First-principles data

formula  symmetry  case  measured  theory  remark  mean atomic volume [Å³/atom]
Ba2ZrSnO6  Fm-3m  +2% biaxial strain in the (001) plane  -  PET-OMat-S (machine-learned potential)  -  15.3
SiO2  Ima2  +1.5% biaxial strain in the (100) plane  unstrained SiO2 (P3221): volume = 12.57 Å³/atom (diffraction)  PBEsol  -  18.3
NiPtRu2  P3m1  -  -  PET-OMAD-S (machine-learned potential)  -  13.1
O7Pb3Zr2  I4/mmm  -  -  SevenNet-0 (machine-learned potential)  -  15.7
Mg2CdZn3O6  P3m1  -  -  PBE  -  10.5
cubic Rb2S  -  -  volume = 37.31 Å³/atom (diffraction)  PBE+D3(BJ)  -  38.1
O8TiZr3  Amm2  at 4 GPa  -  rigid-ion Morse (force field)  doubtful  10.6
PtNiCuAl3  P3m1  -  -  PBEsol  -  13.0
C3Hf2NTi2  R3m  -  -  PBEsol  -  10.9
SiGe9  R3m  -  -  WC  -  23.1
CaO6Ta2  P4_2/mnm  -  CaO6Ta2 (Pnma): volume = 12.41 Å³/atom (diffraction)  PBE  -  12.9
Al2InN6Sc2Y  C2  -0.8% uniaxial strain along [010]  -  PBE  -  11.3